DFT results

| formula | symmetry | system | theory | remark | result | experimental value |
|---|---|---|---|---|---|---|
| c-silicon | - | nearest-neighbor B_{Si}–Te_{Si} pair, charge +1, C3v symmetry | HSE06 at r2SCAN's lattice | - | ⟨d(B–Si)⟩ (defect B, 3 neighbors, 64-site cell, 1 k-point) 2.086 Å | - |
| Nb(CH3)_ads + H_ads -> Nb_ads + CH4_ads on NbSi2(10-12) (Si-terminated) | - | - | optB88-vdW//rev-vdW-DF2 | the same calculation in rev-vdW-DF2 missed its lab check; the surface itself rearranges; the saddle is only one stage's, and another may be higher; DFT didn't follow the whole path | reaction barrier referenced to the separately adsorbed reactants 0.83 eV | - |
| an antiparallel bilayer of WSi2N4 in AbBcBbA BaAcAaB stacking | - | sites lettered from the bottom, anions in capitals | rev-vdW-DF2 | not checked against measurements | valence band edge referenced to the upper vacuum level -5.306 eV; E_CBM w.r.t. the vacuum above the top surface -3.276 eV | - |
| zinc-blende aluminum phosphide | - | - | optB88-vdW//rev-vdW-DF2 | has imaginary modes; on a k-mesh that can miss the band edges | calculated electronic band gap 1.7 eV | band gap = 2.5 eV |
| cyclo[CH2CH2CH2CHCH] adsorbed on Sc/Si-terminated ScSi(010) (axes c < a < b) | - | - | optB88-vdW//rev-vdW-DF2 | the same calculation in rev-vdW-DF2 missed its lab check; the program warned about an electronic state | E_ad (negative = bound) -0.95 eV; formation energy relative to CH4(g) and H2(g) 3.86 eV | - |
| Mg–W pair (neutral atoms, isolated) | - | lowest electronic state found, spin-unrestricted | scalar-relativistic r2SCAN | - | number of unpaired electrons (n_α − n_β) at r = 1.3 Å 2; number of unpaired electrons (n_α − n_β) at r = 1.8 Å 6; number of unpaired electrons (n_α − n_β) at r = 2 Å 6; number of unpaired electrons (n_α − n_β) at r = 2.2 Å 6; number of unpaired electrons (n_α − n_β) at r = 2.4 Å 6; number of unpaired electrons (n_α − n_β) at r = 2.6 Å 6 | - |
| CH3NCH on Si-terminated C54-TiSi2(111) | - | - | r2SCAN+rVV10//rev-vdW-DF2 | the same calculation in rev-vdW-DF2 missed its lab check | reaction energy to form it from the gases CH4, NH3 and H2 2.11 eV | - |
| Ti–Ge pair (neutral atoms, isolated) | - | lowest electronic state found, spin-unrestricted | scalar-relativistic LDA | unlike r2SCAN's | number of unpaired electrons (n_α − n_β) at r = 2 Å 0.00; number of unpaired electrons (n_α − n_β) at r = 2.2 Å 0.00 | - |
| GaAs | F-43m | in shear on (111) along [-1-12], other stresses relaxed | DFT (PBEsol) | not checked against measurements | engineering shear strain γ_m corresponding to the stress maximum 28 % | - |
| interstitial F in amorphous Ga-Zn oxide (Ga:Zn = 1:1) | - | at a site where it rests at charge -1 as a fluoride ion, with F bonded to Zn at 1.96 Å, Ga at 1.98 Å, Zn at 2.22 Å, Fermi level at the conduction band minimum, against ½F2 | HSE06 (relaxed in HSE06) | a learned potential made the glass; not checked against measurements; one site in one model | ΔE_f (charge -1) -3.19 eV | - |
| V_Si near the interface of 4H-SiC with SiO2 on both polar c-plane faces | - | 5.8 Å into the 4H-SiC from interface 1, the Si face, (0001), of 4H-SiC against SiO2, at a site bonded to 4 C | HSE06 hybrid DFT | one site in one model | net magnetic moment (spin only) in charge state -2 0.00 μB; shortest C···C separation across the vacancy, charge state -2 3.28 Å | - |
| wurtzite gallium nitride | P6_3mc | Co_{i} center, charge +2, spin 3/2, about C3v symmetry, nucleus: Ga with 4 N at 1.94 to 1.98 Å, 3.82 Å from the atom with the most spin, mean of 3 alike | DD-PBE0 on HSE06 geometries | - | ⁶⁹Ga quadrupole coupling constant 8.98 MHz; N↑ − N↓ in the atom's Voronoi cell 0.002 electrons | - |
| monoclinic (P21/c) HfO2 with Ba on 3.12% of the cation sites and compensating vacancies on 1.56% of the O sites | - | clamped to the polar phase's (111) plane at +1% biaxial strain, in its own lowest orientation, one quasi-random Hf31BaO63 cell | DFT-LDA | not checked against measurements | average clamped static dielectric constant 18.6; ε_⊥ at constant strain (long axis ≈55°, twofold axis ≈55° to the film normal, normal within the obtuse monoclinic angle) 20.1; mean electronic dielectric constant 5.15; lowest principal low-frequency permittivity at constant strain, electronic plus ionic 16.2; intermediate principal value of the clamped static dielectric tensor 19.2; largest principal static dielectric constant at fixed strain 20.4 | - |
| Mg-substituted Pbca Hf0.5Zr0.5O2 (antipolar orthorhombic), Mg/(all cations) = 3.12%, compensating O vacancy site fraction = 1.56% | - | clamped to the polar phase's (001) plane at -3% biaxial strain, in its own lowest orientation, one quasi-random Zr16Hf15MgO63 cell | DFT (PBEsol) | not checked against measurements | minimum pseudocubic lattice parameter 4.882 Å; length of the middle pseudocubic axis 5.077 Å; largest pseudocubic lattice parameter 5.276 Å | - |
| a-Al2O3 (7.2 OH/nm²) | - | reaction O-[C4H12NSi]* + Mo(NtBu)2(NMe2)2 → O-Mo(NtBu)2(NMe2)* + [C4H12NSi]NMe2 (Mo(NtBu)2(NMe2)2 = bis(tert-butylimido)bis(dimethylamido)molybdenum) at a full inhibitor layer of bis(dimethylamino)dimethylsilane (bound by SiMe2(NMe2)2 + H* → SiC4H12N* + C2H7N; 1.8 per nm²), 1.11 nm² cell | optB88-vdW//r2SCAN+rVV10 | not checked against measurements; a higher saddle may lie on the way; an unconfirmed saddle; one patch of a glass that a learned potential made; the slab has a lower form | energy of the transition state with respect to the separated reactants 2.39 eV | - |
| extra Al atom in organosilicate glass (SiCOH) with CH2 as a quarter of its bridges | - | mean over cells' lowest sites | PBEsol on r2SCAN geometries | not checked against measurements; the glass is a bond-switching model | trap level E_t − E_v (3+/1+) 0.17 eV; trap level E_t − E_v (1+/0) 3.72 eV | - |